First-principles data

Task: estimate the rigid-ion Morse (force field) result for orthorhombic BST 50/50 (Pmm2, #25) (+1% isotropic strain within the (100) plane) (remark: doubtful).
Answer: volume 12.6 Å³/atom

Task: estimate the PBE+D3(BJ) result for Sn5ZnO6 (Pmm2) (-2% uniaxial strain along [010]).
Answer: volume 17.3 Å³/atom

Task: estimate the DFT-PBE result for monoclinic Fe₂Pt₃Ni₃ (C2/m, #12) (+1% isotropic strain within the (001) plane).
Answer: volume 13.3 Å³/atom

Q: What does DFT-PBE give for hexagonal Cu₂SeTe (P6̄m2, #187) ([0001] axis strained uniaxially by -1.6%)?
A: The volume is 19.0 Å³/atom.

Q: What does PET-OMAD-S+D3(BJ) (machine-learned potential) give for trigonal SnSi₄C₅ (P3m1, #156) ([112̄0] axis strained uniaxially by +1.5%)?
A: The volume is 11.3 Å³/atom.

Task: estimate the DFT-PBE result for orthorhombic GaAl₂BN₄ (Fmm2, #42).
Answer: volume 9.6 Å³/atom

In the lab, InTe (Fm-3m) at ambient pressure shows a volume of 29.22 Å³/atom (diffraction).
Task: estimate the vdW-DF-cx result for monoclinic indium(II) telluride (C2/m, #12) (under 1.5 GPa pressure).
Answer: volume 29.1 Å³/atom

Q: What does PET-OMat-S (machine-learned potential) give for orthorhombic RbPbI₂Br (Pmmm, #47) (relaxed from Pmmm)?
A: The volume is 46.5 Å³/atom.

Task: estimate the Stillinger-Weber (force field) result for trigonal Zn₆S₅Se (P3m1, #156) (-1.5% isotropic strain within the (0001) plane).
Answer: volume 20.0 Å³/atom

Q: What does MACE-MPA-0 (machine-learned potential) give for orthorhombic ScGaO₃ (Pnma, #62)?
A: The volume is 10.4 Å³/atom.

Q: What does SevenNet-0 (machine-learned potential) give for MgSnSb2 (R3m)?
A: The volume is 35.8 Å³/atom.

Q: What does MACE-MPA-0 (machine-learned potential) give for orthorhombic Ti₂CSi (Pmm2, #25)?
A: The volume is 13.4 Å³/atom.

Task: estimate the DFT-PBE result for orthorhombic KLaPt₂Sb₂ (Pmm2, #25) (-1% isotropic strain within the (001) plane).
Answer: volume 26.8 Å³/atom

Task: estimate the DFT-PBEsol result for monoclinic Ti₃NiSi₄ (Pm, #6) (under 2.5 GPa pressure).
Answer: volume 13.5 Å³/atom

Experimentally, NbN (Fm-3m) has a volume of 10.50 Å³/atom (diffraction).
Q: What does revTPSS give for NbN (Fm-3m)?
A: The volume is 11.0 Å³/atom.

In the lab, Cu2HgGeS4 (I-42m) shows a volume of 19.84 Å³/atom (diffraction).
Task: estimate the DFT-PBEsol result for stannite Cu₂HgGeS₄.
Answer: volume 19.5 Å³/atom

Q: What does SevenNet-l3i5 (machine-learned potential) give for rhombohedral Bi₂RuFeO₆ (R3, #146)?
A: The volume is 12.8 Å³/atom.

Q: What does DFT-PBEsol give for orthorhombic FePI (Pmn2₁, #31) ([010] axis strained uniaxially by -2%)?
A: The volume is 17.5 Å³/atom.

Task: estimate the DFT-PBE result for SrPbRu2O6 (Fm-3m).
Answer: volume 12.6 Å³/atom

Task: estimate the DFT-PBE result for GeSi3 (R3m) (-1% biaxial strain in the (0001) plane).
Answer: volume 20.8 Å³/atom

Task: estimate the PET-OMAD-S (machine-learned potential) result for rhombohedral Sn₂SSe (R3̄m, #166) (under 0.5 GPa pressure).
Answer: volume 24.7 Å³/atom

Task: estimate the PET-OMAD-S (machine-learned potential) result for W3MoGe3Si5 (P4mm).
Answer: volume 13.9 Å³/atom

Task: estimate the PET-OMat-S (machine-learned potential) result for rhombohedral Zn₅S₃SeTe (R3m, #160).
Answer: volume 22.6 Å³/atom

Q: What does DFT-PBEsol give for rhombohedral CuScF₄ (R3̄m, #166)?
A: The volume is 11.5 Å³/atom.

Q: What does MACE-MPA-0+D3(BJ) (machine-learned potential) give for monoclinic Hg₅Se₂Te₃ (Cm, #8)?
A: The volume is 33.1 Å³/atom.

Task: estimate the PET-MAD-S 1.6 (machine-learned potential) result for orthorhombic WTeO₆ (Pmm2, #25).
Answer: volume 13.7 Å³/atom

Task: estimate the DFT-PBE result for RuCo5 (P2/m).
Answer: volume 11.5 Å³/atom

Task: estimate the DFT-PBEsol result for tetragonal PtInSn (I4̄m2, #119).
Answer: volume 21.9 Å³/atom

Task: estimate the RPBE result for hexagonal BNbC₂ (P6₃mc, #186).
Answer: volume 10.6 Å³/atom

When TaAl3 (I4/mmm) is measured, the volume is 15.75 Å³/atom (293 K, diffraction).
Task: estimate the rev-vdW-DF2 result for D022 tantalum trialuminide.
Answer: volume 15.8 Å³/atom

Q: What does PBE+D3(BJ) give for hexagonal TiMoS₂Te₂ (P6̄m2, #187) (+1.5% isotropic strain within the (0001) plane)?
A: The volume is 21.2 Å³/atom.

Task: estimate the DFT (LDA) result for trigonal Ge₂Ga₂Te₅ (P3̄m1, #164).
Answer: volume 25.8 Å³/atom